First-principles data

crystal  space group  case  functional  remark  result  measured
C1 Hf2 N2 Ti1  P-3m1  -  TPSS  -  N(E) within ~0.2 eV of E_F 0.337 states/eV per atom  -
Cd1 S2 Zn1  R3m  biaxially strained by -1.5% in the (10-10) plane  HSE06@PBE  -  calculated VBM–CBM gap 2.39 eV  -
β-manganese(II) pyrovanadate  -  biaxially strained by +2% in the (100) plane  PBE+U  -  maximum site-projected spin moment 4.643 Bohr magnetons; strain energy E_s 3.267 meV/atom; mean in-plane stress (negative in compression) 1.992 GPa  unstrained Mn2V2O7 (alpha, triclinic, P-1): ordered moment 5.19 μB (single crystal, for Mn, 4 K, single-crystal neutron diffraction refinement)
Ba1 O6 Pb1 Ti2  Pmm2  at the lattice parameters of BaPbZr2O6  PBE+U  doubtful  electron effective mass m* 1.04 m_e  -
vanadyl trifluoride (VOF3)  P2_1/c  biaxially strained by +1.5% in the (010) plane  LDA  -  hole conductivity effective mass (directional harmonic mean) 6.155 m_e  -
Ga2 N3 Sc1  P6_3mc  uniaxial ε_[11-20] = +2.4%, ε_⊥ = 0  PBE  -  calculated VBM–CBM gap 1.88 eV  -
rock-salt nickel monoxide  -  -  PBE  not the ground state  N(E) within ~0.2 eV of E_F 0.629 states/eV per atom; mean Fermi velocity ⟨v_F⟩ 3.424 10⁵ m/s; electron spin polarization in an energy window around E_F 1.18 %; maximum site-projected spin moment 1.331 Bohr magnetons  ordered moment 2.2 μB (for Ni, 300 K, magnetic X-ray scattering)
Hf1 S1 Te1  -  2D form, isotropic in-plane strain of +2.4%  PBE  -  electron affinity χ 4.57 eV  -
Bi1 O6 Ru1 Sc2  R3  -  SevenNet-l3i5 (machine-learned potential)  -  B_0 142 GPa  -
B5 In1 N5 P1  P3m1  -  rev-vdW-DF2  -  N(E) within ~0.4 eV of E_F 0.292 states/eV per atom  -
FePdPtNi  Pmmm  -  EAM (force field)  -  atomic volume 12.9 A^3/atom  -
Ge4 S1 Se7  C2  biaxially strained by +1.5% in the (010) plane  PBE  doubtful  electron effective mass m* 0.35 m_e  -